DFT results

EAM (force field) run on Cu2Al3 [P-3m1], (0001) surface, 15.0 Å film finished: surface formation energy = 1.0 J/m^2
MACE-MPA-0 (machine-learned potential) run on magnesium monoxide finished: atomic volume = 10 Å3/atom [expt.: volume 9.35 Å³/atom (300 K, diffraction)]
PBE+SOC run on rock-salt indium monophosphide [Fm-3m, cubic], (110) face, 3.9 Å thin film finished: calculated band gap = 0.0 eV [expt.: bulk InP (F-43m): band gap 1.34 eV (298 K)]
DFT-PBE run on InScO3 [R3c, rhombohedral] finished: calculated band gap = 2.7 eV
DFT-r2SCAN run on Ti2CN [Pmmn, orthorhombic], (001) face, 6.0 Å thin film (remark: doubtful: it includes the strain energy of another functional's geometry) finished: surface formation energy = 4.0 J/m^2
PBE0@PBE run on 2H-molybdenum(IV) telluride [P6_3/mmc, hexagonal], 2D sheet, 1-layer finished: ionization potential (IP) = 5.4 eV [expt.: MoTe2 (P63/mmc): ionisation energy 4.9 eV ((0001) face, photoemission)]
DFT-PBEsol run on CdO, (001) film, about 12 Å thick, with Sr for the outermost Cd finished: calculated band gap = 0.5 eV
DFT-r2SCAN run on A15 Nb3Ir, neutral carbon interstitial defect (C_i), cell size N_atoms = 32 finished: electronic density of states near the Fermi level (within about 0.4 eV) = 0.715 states/eV per atom